1. CdCl2-type CoCl2: rVV10 a-axis lattice constant 3.562 angstrom, cell parameter along the c axis 17.05 angstrom, mass density 3.453 g/cc, average nearest-neighbor distance ⟨d_NN⟩ 2.455 angstrom, shortest Cl–neighbor distance in the first coordination shell 2.455 angstrom, maximum first-shell bond length around chlorine 2.455 angstrom [observed: a = 3.55 Å, density = 3.36 g/cm³ (hexagonal, 298 K)]
2. IrCu5Al6 (Pmmm): DFT (r2SCAN) (remark: doubtful: the k-mesh, or the interpolation on it, may be too coarse) a-axis lattice constant 2.962 angstrom, b-axis lattice constant 6.028 angstrom, cell parameter along the c axis 8.733 angstrom
3. Zr5NiPb3 (P63/mcm): DFT-PBE a-axis lattice constant 8.777 angstrom, cell parameter along the c axis 5.931 angstrom
4. Au6CSi2 (P-62m), pressure: 12 GPa: DFT-PBEsol a-axis lattice constant 7.415 angstrom, cell parameter along the c axis 2.774 angstrom, mass density 15.71 g/cc, average nearest-neighbor distance ⟨d_NN⟩ 2.445 angstrom, shortest C–neighbor distance in the first coordination shell 2.243 angstrom, maximum first-shell bond length around carbon 2.243 angstrom
5. HfPtSe4 (P2/m), (100) biaxial strain, ε = -3.6%: PBE+D3(BJ) a-axis lattice constant 6.083 angstrom, b-axis lattice constant 3.608 angstrom, cell parameter along the c axis 5.888 angstrom, mass density 8.870 g/cc, average nearest-neighbor distance ⟨d_NN⟩ 2.568 angstrom, shortest Pt–neighbor distance in the first coordination shell 2.534 angstrom
6. Ti4Si3Ge (P2/m): DFT-PBE a-axis lattice constant 4.364 angstrom, b-axis lattice constant 3.655 angstrom, cell parameter along the c axis 7.593 angstrom, mass density 4.790 g/cc, average nearest-neighbor distance ⟨d_NN⟩ 2.621 angstrom, angle β between the conventional lattice vectors a and c 94.44 degrees
7. TaSn4S10 (P-3m1): rVV10 a-axis lattice constant 3.674 angstrom, cell parameter along the c axis 29.34 angstrom, mass density 4.727 g/cc, average nearest-neighbor distance ⟨d_NN⟩ 2.594 angstrom, shortest S–neighbor distance in the first coordination shell 2.552 angstrom, maximum first-shell bond length around sulfur 2.606 angstrom
8. B3 AlSb: DFT-PBEsol a-axis lattice constant 6.169 angstrom, mass density 4.209 g/cc, average nearest-neighbor distance ⟨d_NN⟩ 2.671 angstrom [observed: a = 6.136 Å (sphalerite, 298 K), density = 4.29 g/cm³ (zincblende, 300 K)]
9. CsRbPb2I6 (P4/mmm): DFT-PBEsol a-axis lattice constant 6.255 angstrom, cell parameter along the c axis 12.51 angstrom, mass density 4.730 g/cc, average nearest-neighbor distance ⟨d_NN⟩ 3.383 angstrom, shortest Rb–neighbor distance in the first coordination shell 4.397 angstrom, maximum first-shell bond length around rubidium 4.423 angstrom
10. ordered Ge0.2Si0.8C (Cm), (100) biaxial strain, ε = +4.5%: DFT (r2SCAN) a-axis lattice constant 16.32 angstrom, b-axis lattice constant 3.215 angstrom, cell parameter along the c axis 4.670 angstrom, mass density 3.466 g/cc, average nearest-neighbor distance ⟨d_NN⟩ 1.846 angstrom, shortest Ge–neighbor distance in the first coordination shell 1.992 angstrom
11. Cu2NiF6 (P42/mnm): PBE+U a-axis lattice constant 4.731 angstrom, cell parameter along the c axis 9.402 angstrom
12. Pt2CdZn (P4/mmm): DFT-PBE a-axis lattice constant 2.947 angstrom, cell parameter along the c axis 7.376 angstrom, mass density 14.72 g/cc, average nearest-neighbor distance ⟨d_NN⟩ 2.725 angstrom [observed: a = 2.9, c = 7.24 Å (diffraction)]
13. Ag2PbAsI (P3m1), (0001) biaxial strain, ε = -0.75%: DFT-PBEsol a-axis lattice constant 4.385 angstrom, cell parameter along the c axis 7.974 angstrom, mass density 7.813 g/cc, average nearest-neighbor distance ⟨d_NN⟩ 2.715 angstrom, shortest I–neighbor distance in the first coordination shell 2.938 angstrom, maximum first-shell bond length around iodine 3.581 angstrom
14. BaSr2Cl6 (P-6), (0001) biaxial strain, ε = -1.5%: DFT (r2SCAN) a-axis lattice constant 7.769 angstrom, cell parameter along the c axis 4.527 angstrom, mass density 3.686 g/cc, average nearest-neighbor distance ⟨d_NN⟩ 3.017 angstrom, shortest Cl–neighbor distance in the first coordination shell 2.903 angstrom, maximum first-shell bond length around chlorine 3.667 angstrom
15. TiNiGe2 (Pmn21), -2.25% biaxial strain in the (001) plane: DFT (r2SCAN) a-axis lattice constant 3.772 angstrom, b-axis lattice constant 5.787 angstrom, cell parameter along the c axis 5.234 angstrom, mass density 7.319 g/cc, average nearest-neighbor distance ⟨d_NN⟩ 2.418 angstrom, shortest Ni–neighbor distance in the first coordination shell 2.368 angstrom
16. α-HfNBr, pressure: 2 GPa: PBE+D3(BJ) a-axis lattice constant 3.534 angstrom, b-axis lattice constant 4.088 angstrom, cell parameter along the c axis 8.254 angstrom, mass density 7.587 g/cc, average nearest-neighbor distance ⟨d_NN⟩ 2.313 angstrom, shortest Hf–neighbor distance in the first coordination shell 2.114 angstrom [observed: HfNBr (Pmmn): a = 3.561, b = 4.117, c = 8.644 Å (diffraction, on the paper's own axes)]
17. NbMo2 (P-3m1): DFT (r2SCAN) a-axis lattice constant 4.503 angstrom, cell parameter along the c axis 2.790 angstrom, mass density 9.652 g/cc, average nearest-neighbor distance ⟨d_NN⟩ 2.756 angstrom, shortest Mo–neighbor distance in the first coordination shell 2.750 angstrom, maximum first-shell bond length around molybdenum 2.790 angstrom
18. ordered In0.5Al1.5O3 (R3): DFT-PBEsol a-axis lattice constant 4.965 angstrom, cell parameter along the c axis 13.32 angstrom, mass density 5.111 g/cc, average nearest-neighbor distance ⟨d_NN⟩ 1.898 angstrom, shortest In–neighbor distance in the first coordination shell 2.066 angstrom, maximum first-shell bond length around indium 2.282 angstrom
19. MnFePtCo (P4mm), uniaxial [001] strain of -3%: DFT-PBEsol a-axis lattice constant 2.872 angstrom, cell parameter along the c axis 6.098 angstrom, mass density 12.04 g/cc, average nearest-neighbor distance ⟨d_NN⟩ 2.488 angstrom, shortest Pt–neighbor distance in the first coordination shell 2.634 angstrom, maximum first-shell bond length around platinum 3.103 angstrom
20. 3R-LaCuO2, (0001) biaxial strain, ε = +1.5%: DFT-PBE a-axis lattice constant 3.924 angstrom, cell parameter along the c axis 16.85 angstrom, mass density 5.199 g/cc, average nearest-neighbor distance ⟨d_NN⟩ 1.978 angstrom, shortest O–neighbor distance in the first coordination shell 1.813 angstrom, maximum first-shell bond length around oxygen 1.813 angstrom [observed: unstrained LaCuO2 (R-3m): a = 3.83, c = 17.1 Å (diffraction)]
21. SiGe (Imm2), -2% biaxial strain in the (001) plane: DFT-PBE a-axis lattice constant 3.874 angstrom, b-axis lattice constant 12.79 angstrom, cell parameter along the c axis 6.909 angstrom, mass density 3.908 g/cc, average nearest-neighbor distance ⟨d_NN⟩ 2.385 angstrom, shortest Si–neighbor distance in the first coordination shell 2.364 angstrom
22. dhcp Au: DFT-PBEsol a-axis lattice constant 2.888 angstrom, cell parameter along the c axis 9.574 angstrom, mass density 18.91 g/cc, average nearest-neighbor distance ⟨d_NN⟩ 2.888 angstrom, shortest Au–neighbor distance in the first coordination shell 2.888 angstrom, maximum first-shell bond length around gold 2.917 angstrom [observed: Au (fc cubic, Fm-3m): density = 19.3 g/cm³ (293 K)]
23. ordered Mg0.5Zn0.5O (P-4m2), pressure: 10 GPa: DFT-PBEsol a-axis lattice constant 3.202 angstrom, cell parameter along the c axis 4.328 angstrom, mass density 4.555 g/cc, average nearest-neighbor distance ⟨d_NN⟩ 1.928 angstrom, shortest O–neighbor distance in the first coordination shell 1.923 angstrom, maximum first-shell bond length around oxygen 1.941 angstrom
24. ZnSiN2 (R3m), (0001) biaxial strain, ε = -3%: DFT-PBE a-axis lattice constant 2.993 angstrom, cell parameter along the c axis 15.92 angstrom, mass density 4.900 g/cc, average nearest-neighbor distance ⟨d_NN⟩ 1.771 angstrom, shortest Zn–neighbor distance in the first coordination shell 1.936 angstrom, maximum first-shell bond length around zinc 2.117 angstrom